Computed values

| compound | symmetry | case | expt. | theory | remark | result |
|---|---|---|---|---|---|---|
| Nd₂Se₃ | P3̄m1 | - | - | PW91 | - | N(E) within ~0.2 eV of E_F 5.806 states/eV per atom; spin polarization near the Fermi level 100 %; largest on-site spin moment 3.115 μ_B |
| Al₄YBN₆ | P3m1 | at p = 12 GPa | - | PBE | doubtful | conduction-band effective mass 1.73 m0 |
| CoBaOSe | Cmcm | - | - | PET-OMat-S (machine-learned potential) | - | arithmetic mean of the Voigt and Reuss shear moduli 25.57 GPa; Young's modulus (Voigt–Reuss–Hill average) 64.93 GPa |
| Si₂GeSn | Cm | -3.6% [100] uniaxial strain | - | r2SCAN+rVV10 | - | N(E) within ~0.4 eV of E_F 0.104 states/eV per atom |
| CuAu-type InCuSe₂ | - | under biaxial strain of -1% in the (001) plane | unstrained InCuSe2 (I-42d): volume = 24.30 Å³/atom (293 K, diffraction) | PET-OMat-S (machine-learned potential) | - | atomic volume 25.2 Å³/atom |
| AlGaO₃ | R3c | -1.5% [0001] uniaxial strain | - | PBEsol | - | unit cell dimension a 4.906 Å; lattice parameter c 13.01 Å; mass density 5.319 g/cm3; mean NN distance 1.882 Å; shortest Ga nearest-neighbour distance 1.913 Å; first-shell Ga bond distance (max.) 2.092 Å |
| Ge₃SiO₈ | Cmmm | - | - | PBE0@PBE | - | computed direct band gap 4.472 eV |
| NbMo3S8 | Imm2 | -0.8% uniaxial strain along [100] | - | LDA | - | atomic volume 17.0 Å³/atom |
| MgZnGa4O8 | F-43m | -1.2% biaxial strain in the (110) plane | - | PBE | - | elastic strain energy 3.307 meV/atom; average in-plane stress (σ_xx + σ_yy)/2 (tensile > 0) -3.852 GPa |
| Mo₃ZrN₄ | P3̄m1 | - | - | SevenNet-0 (machine-learned potential) | - | arithmetic mean of the Voigt and Reuss shear moduli 115.1 GPa; Young's modulus (Voigt–Reuss–Hill average) 309.9 GPa; elastic tensor component C11 430.1 GPa; elastic tensor component C12 234.9 GPa; elastic tensor component C13 261.3 GPa; elastic tensor component C33 775.1 GPa |
| corundum-type Ti₂O₃ | - | - | formation enthalpy = -1500 kJ/mol (298 K) | r2SCAN | doubtful: it includes the strain energy of another functional's geometry | formation energy per atom -3.18 eV/atom |
| AgCs₂PBr₆ | P4/mmm | - | - | SevenNet-l3i5 (machine-learned potential) | - | formation energy per atom -0.98 eV/atom |
| SiO₂ | C2/c | - | SiO2 (phase not stated): band gap = 9.0 eV (indirect) | HSE06@PBE | - | computed energy gap 7.41 eV |
| perovskite SnCdO₃ | - | +1.5% [010] uniaxial strain | unstrained SnCdO3 (Pnma): band gap = 3.0 eV (powder) | HSE06@PBE | - | computed direct band gap 2.434 eV |
| TaTiN₂ | P4/mmm | under biaxial strain of +3% in the (001) plane | - | PBEsol | - | N(E) within ~0.2 eV of E_F 0.467 states/eV per atom; elastic strain energy 39.71 meV/atom; average in-plane stress (σ_xx + σ_yy)/2 (tensile > 0) 20.26 GPa |
| rutile NbO₂ | - | - | density = 5.9 g/cm³ (rutile type), a = 4.84 Å (rutile) | PBE | - | mass density 5.779 g/cm3; mean NN distance 2.028 Å; unit cell dimension a 4.961 Å; lattice parameter c 2.916 Å; mean Nb-site bond distance (CN = 6) 2.061 Å |
| AlGa₂As₃ | P3m1 | - | - | LDA | - | formation energy per atom -0.38 eV/atom |
| Tc₂ThSi₂ | I4/mmm | under biaxial strain of +0.8% in the (001) plane | - | optB86b-vdW | - | atomic volume 17.8 Å³/atom |
| AlGaN₂ | P3m1 | -2% [11̄00] uniaxial strain | - | AM05 | - | conduction-band effective mass 0.23 m0 |
| MnCdSe₂ | R3̄m | under biaxial strain of -2.4% in the (0001) plane | - | MACE-MPA-0 (machine-learned potential) | - | elastic strain energy 7.905 meV/atom; average in-plane stress (σ_xx + σ_yy)/2 (tensile > 0) -2.390 GPa |
| Mo₃WTe₈ | Pmm2 | under biaxial strain of +0.8% in the (010) plane | - | LDA | doubtful | conduction-band effective mass 0.52 m0 |
| GaB₅N₃P₃ | P6̄m2 | at p = 1 GPa | - | rev-vdW-DF2 | - | direction-averaged hole mass m_h (harmonic mean) 0.192 m0 |
| HfGe₂TiO₈ | C2/m | under biaxial strain of +2% in the (010) plane | - | PBEsol | - | direction-averaged hole mass m_h (harmonic mean) 1.966 m0; elastic strain energy 9.250 meV/atom; average in-plane stress (σ_xx + σ_yy)/2 (tensile > 0) 7.116 GPa |
| PdAg₂SiO₄ | I4̄m2 | - | - | SevenNet-l3i5 (machine-learned potential) | without LO-TO splitting | top zone-centre optical mode 993 cm-1 |
| SnGe₂O₆ | C2 | under biaxial strain of -2% in the (010) plane | - | PBE0@PBE | - | computed energy gap 5.00 eV |
| GaInP₂ | P3m1 | under biaxial strain of -2.4% in the (0001) plane | - | PBEsol | - | atomic volume 21.9 Å³/atom |
| high-temperature clinoenstatite (MgSiO₃) | C2/c | uniaxial [100] strain of +1%, laterally clamped | unstrained MgSiO3 (enstatite, Pbca): band gap = 8.8 eV (300 K, normal-incidence specular reflectance) | HSE06@PBE | - | computed direct band gap 6.471 eV |
| wurtzite ZnO | P63mc | - | melting point = 2250 K (hexagonal) | r2SCAN | - | melting temperature T_m 2015 K |
| VHf₃O₈ | Pmm2 | - | - | MACE-MPA-0 (machine-learned potential) | - | atomic volume 11.1 Å³/atom |
| AlGa₂Y₃N₆ | Cm | - | - | PBE | - | direction-averaged hole mass m_h (harmonic mean) 2.240 m0 |
| Ge₃Si₅ | Cmm2 | -1.6% [010] uniaxial strain | - | GW (G0W0@PBEsol) | - | computed energy gap 0.61 eV |
| Al₃PAs₂ | P3m1 | under biaxial strain of +2.4% in the (0001) plane | - | PBEsol | - | unit cell dimension a 4.062 Å; lattice parameter c 9.595 Å; mass density 3.170 g/cm3; mean NN distance 2.430 Å; shortest As nearest-neighbour distance 2.460 Å; first-shell As bond distance (max.) 2.478 Å |